Computed values

## P-AuBr, uniaxial strain ε = -0.75% along [100]
HSE06@PBE results
calculated electronic band gap: 2.4 eV

## Na3BiO4 (Cmmm, orthorhombic), -2.4% (001) biaxial strain, out-of-plane dimension fixed
PET-OMat-S (machine-learned potential) results
lowest zone-center optical phonon frequency (negative if imaginary): 85.30 cm⁻¹

## HfTiV2O8 (P2, monoclinic)
PBE results
DOS near E_F (about ±0.4 eV): 0.387 states/eV per atom
spin polarisation in the vicinity of the Fermi level: 97.41 %
largest atomic spin magnetic moment: 1.076 Bohr magnetons

## SnPb4Ge5 (I-4)
PET-OMAD-S (machine-learned potential) results
G_H: 14.60 GPa
Hill-averaged Young's modulus: 39.32 GPa
elastic stiffness coefficient c11: 58.44 GPa
elastic stiffness coefficient c12: 32.98 GPa
elastic stiffness coefficient c13: 37.04 GPa
elastic stiffness coefficient c33: 54.38 GPa

## KH (Fm-3m)
r2SCAN results
calculated electronic band gap: 3.9 eV

## Nb6Ni16Ge6Si (Fm-3m, cubic)
PBE results
a: 11.43 Å

## zinc-blende CuCl (F-43m)
GFN1-xTB (tight binding) results
effective mass of electrons: 0.41 m0
observed: electron mass 0.5 m_e (quoted handbook value)

## MoPtSe4 (Cmmm, orthorhombic)
r²SCAN+rVV10 results
remark: doubtful: it includes the strain energy of another functional's geometry
ΔH_f: -0.2 eV atom⁻¹